{"formula": "ZnWO₄ (zinc tungsten oxide)", "sg": "P2/c", "case": "ε_[010] = -2%, uniaxial", "xc": "MACE-MPA-0+D3(BJ) (machine-learned potential)", "remark": "without LO-TO splitting", "top zone-centre optical mode [cm^-1]": 858, "experiment": "unstrained ZnWO4 (P2/c): highest zone-centre phonon 906.9 cm⁻¹ (Raman scattering)"}
{"formula": "GdY₃O₄F₄", "sg": "Cm", "xc": "hybrid DFT (HSE06)", "formation energy per atom [eV/atom]": -4.0}
{"formula": "AgAlO₂ (silver aluminium oxide)", "sg": "I4̄2d", "xc": "DFT-PBEsol", "GH [GPa]": 14.62, "aggregate Young's modulus Y (VRH) [GPa]": 42.25, "energy per atom referenced to the R3̄m structure [meV atom⁻¹]": 138.2, "Poisson's ratio from the Hill-averaged bulk and shear moduli": 0.445, "longitudinal sound velocity vl (polycrystalline) [km/s]": 5.158}
{"formula": "TiMnRhGe", "sg": "F4̄3m", "xc": "hybrid DFT (HSE06)", "lowest ω_opt(Γ) (< 0 if imaginary) [cm^-1]": 220.6}
{"formula": "K₃NaMoWO₈", "sg": "P3m1", "case": "ε_[112̄0] = +1%, uniaxial", "xc": "hybrid DFT (HSE06)", "remark": "doubtful: the cells may differ in a second way, such as a distortion that only some of them made, so their differences needn't come from the stated change; without LO-TO splitting", "top zone-centre optical mode [cm^-1]": 976}
{"formula": "SrCaRh₃Zn", "sg": "R3m", "xc": "hybrid DFT (HSE06)", "near-Fermi-level density of states (DOS, window half-width ≈ 0.4 eV) [states/eV per atom]": 0.417, "highest Γ-point phonon frequency of the simulation cell [cm^-1]": 231.2, "excess enthalpy over a mechanical mixture of R3̄m Sr₂Rh₃Zn and R3̄m Ca₂Rh₃Zn [meV atom⁻¹]": 8.887}
{"formula": "RbZn4P2As", "sg": "P4/mmm", "xc": "DFT-PBEsol", "computed VBM–CBM gap [eV]": 0.2}
{"formula": "In₂Ga₂AlAs₂P₃", "sg": "Cm", "xc": "DFT-PBEsol", "remark": "doubtful", "average ε∞": 11.44, "long-wavelength refractive index n∞ averaged over polarisation directions": 3.383}